Task: estimate the PET-OMAD-S (machine-learned potential) result for ordered CdTe$_{0.5}$S$_{0.5}$ (P$\bar{4}$m2, no. 115).
Answer: energy of mixing from CdTe and CdS in the F-43m structure 35.45 meV/atom

Task: estimate the DFT (r2SCAN) result for ZnTe (F$\bar{4}$3m, no. 216) (6 GPa) (remark: without LO-TO splitting).
Answer: highest zone-center phonon frequency 207 cm⁻¹
As measured, ZnTe (zinc blende, F-43m) at ambient pressure has a highest zone-centre phonon of 177 cm⁻¹ (single crystal, 300 K, off-resonance Raman).

Task: estimate the SevenNet-l3i5 (machine-learned potential) result for Zr$_3$RhNi$_2$ (P4/mmm, no. 123).
Answer: volume 17.2 Å³ per atom

Q: What does hybrid DFT (HSE06) give for ordered Zn$_{0.5}$Cd$_{0.5}$O (P4/mmm, no. 123)?
A: The calculated smallest direct gap is 2.715 eV.